{"compound": "In3AlSb4", "space_group": "Amm2, #38", "method": "PET-OMat-S+D3(BJ) (machine-learned potential)", "mean atomic volume [Å3/atom]": 33.5}
{"compound": "purple plague (AuAl2)", "space_group": "Fm-3m, #225", "method": "HSE06", "mean atomic volume [Å3/atom]": 18.2, "measured": "volume = 18.00 Å³/atom (diffraction)"}
{"compound": "NiGaGe", "space_group": "P4/nmm, #129", "method": "SG4", "mean atomic volume [Å3/atom]": 14.3}
{"compound": "ZrTiO4", "space_group": "C2, #5", "system": "(001) in-plane biaxial strain of +1.5%", "method": "evGW0@PBEsol", "calculated min. direct gap [eV]": 5.596, "measured": "unstrained ZrTiO4 (alloy, Pbcn): band gap = 3.65 eV (diffuse reflectance at room temperature)"}
{"compound": "Li2InGaS4", "space_group": "I-4", "method": "MACE-MPA-0 (machine-learned potential)", "Hill shear modulus [GPa]": 21.79, "Young's modulus E in the Hill approximation [GPa]": 55.56, "elastic tensor component C11 [GPa]": 59.45, "elastic tensor component C12 [GPa]": 27.21, "elastic tensor component C13 [GPa]": 34.93, "elastic tensor component C33 [GPa]": 58.23}
{"compound": "YRu2Sb2", "space_group": "I4/mmm", "method": "WC+SOC", "DOS within ~0.2 eV of EF [states/eV per atom]": 0.476}
{"compound": "Pb2Sn2Se2STe", "space_group": "Cm, #8", "method": "PBEsol", "E_form [eV per atom]": -0.44}
{"compound": "InGaN2", "space_group": "P3m1, #156", "system": "uniaxial [0001] strain of -3%", "method": "PBEsol", "minimum optical phonon frequency ω_min at the Γ point (imaginary modes negative) [cm-1]": 106.2}